## half-Heusler LaPtBi [F4̄3m, No. 216]
DFT (r2SCAN) results
remark: doubtful: it includes the strain energy of another functional's geometry
formation energy: -1.18 eV/atom

## GaSe, isolated sheet
PET-OMAD-S+D3(BJ) (machine-learned potential) results
formation energy: -0.43 eV/atom

## Hf₂MoWN₄ [P6̄m2, No. 187], 1 + 1 superlattice
DFT (PBE) results
formation energy: -0.81 eV/atom

## TaNb2N3 [Cm]
WC results
remark: doubtful: it includes the strain energy of another functional's geometry
formation energy: -1.33 eV/atom

## Cr3Si-type Mo₃Si
SCAN results
remark: doubtful: it includes the strain energy of another functional's geometry
formation energy: -0.29 eV/atom
experimental value: formation enthalpy -116.3 kJ/mol (cubic, 298 K)

## RbNaLi₂Se₄ [P6̄m2, No. 187], 1 + 1 superlattice
DFT (r2SCAN) results
remark: doubtful: it includes the strain energy of another functional's geometry
formation energy: -0.85 eV/atom

## Cs₂WBr₃Cl₃ [R3̄m, No. 166], 2 + 2 superlattice
DFT (PBEsol) results
formation energy: -1.33 eV/atom

## Al₂Ga₂SbAs₃ [P3m1, No. 156], 2 + 2 superlattice
DFT (PBEsol) results
formation energy: -0.28 eV/atom

## DyPtBi [F4̄3m, No. 216]
DFT (r2SCAN) results
remark: doubtful: it includes the strain energy of another functional's geometry
formation energy: -0.98 eV/atom

## InGaSb₂ [P3m1, No. 156]
DFT (PBEsol) results
formation energy: -0.06 eV/atom

## TaWCN [P3m1], 2 + 2 superlattice
PET-OMat-S (machine-learned potential) results
formation energy: -0.07 eV/atom

## CsSnClI₂ [Pmmm, No. 47]
AM05 results
formation energy: -1.29 eV/atom

## Ni₂GaAl [P4/mmm, No. 123]
DFT (r2SCAN) results
remark: doubtful: it includes the strain energy of another functional's geometry
formation energy: -0.51 eV/atom

## HfTiZr2N4 [P-6m2], 1 + 1 superlattice
DFT (r2SCAN) results
remark: doubtful: it includes the strain energy of another functional's geometry
formation energy: -1.89 eV/atom

## MgZnS2 [P3m1]
DFT (PBEsol) results
formation energy: -1.11 eV/atom

## Sc₂AlGaN₄ [P2/m, No. 10], 2 + 2 superlattice
DFT (PBEsol) results
formation energy: -1.35 eV/atom

## HfTiSe₂TeS [P3m1, No. 156], 1 + 1 superlattice
DFT (LDA) results
remark: doubtful: it includes the strain energy of another functional's geometry
formation energy: -1.21 eV/atom

## TaTiRu₂Rh₂Co₂ [Pmmm, No. 47], 2 + 2 superlattice
rSCAN results
remark: doubtful: it includes the strain energy of another functional's geometry
formation energy: -0.29 eV/atom

## Pb₂Sn₂S₂TeSe [Pm, No. 6], 1 + 1 superlattice
PET-OMat-S (machine-learned potential) results
formation energy: -0.44 eV/atom

## In₂SbBi [R3m, No. 160]
DFT (PBEsol) results
formation energy: -0.01 eV/atom

## In₂Ga₄AsPSb₄ [P3m1, No. 156], 2 + 2 superlattice
PET-MAD-S 1.6 (machine-learned potential) results
formation energy: -0.29 eV/atom

## Cu₃Ga [P6₃/mmc, No. 194]
WC results
formation energy: -0.13 eV/atom

## Ti₂MoWSe₂S₂ [P3m1, No. 156], 2 + 2 superlattice
DFT (PBE) results
formation energy: -0.59 eV/atom

## BaAsBr [Cc, No. 9]
DFT (r2SCAN) results
remark: doubtful: it includes the strain energy of another functional's geometry
formation energy: -1.20 eV/atom

## Ta₂W₂CN [P2/m, No. 10]
DFT (PBEsol) results
formation energy: -0.48 eV/atom

## Sn₄S₄Se₃Te [P3m1, No. 156]
PBE+D3(BJ) results
formation energy: -0.41 eV/atom

## CoNiPtCu3 [P3m1], 1 + 1 superlattice
WC results
remark: doubtful: it includes the strain energy of another functional's geometry
formation energy: 0.03 eV/atom

## monoclinic YHO₂
DFT (PBE) results
remark: doubtful: it includes the strain energy of another functional's geometry
formation energy: -2.66 eV/atom

## HfVAl₂Sb₂ [F222, No. 22]
DFT (LDA) results
formation energy: -0.16 eV/atom

## CuAu-ordered CuInS2 [P-4m2]
DFT (LDA) results
formation energy: -0.63 eV/atom
experimental value: CuInS2 (I-42d): formation enthalpy -0.574 eV per atom (give or take 0.034, from 902 to 1,110 K, by Knudsen-cell mass spectrometry)

## Na₂O [Pn3̄m, No. 224]
DFT (r2SCAN) results
formation energy: -1.09 eV/atom
experimental value: Na2O (C1 (antifluorite), Fm-3m): formation enthalpy -418 kJ/mol, or -1.444 eV/atom (298 K)

## CdAlGaS₄ [I4̄, No. 82], 1 + 1 superlattice
DFT (PBEsol) results
remark: doubtful: it includes the strain energy of another functional's geometry
formation energy: -0.86 eV/atom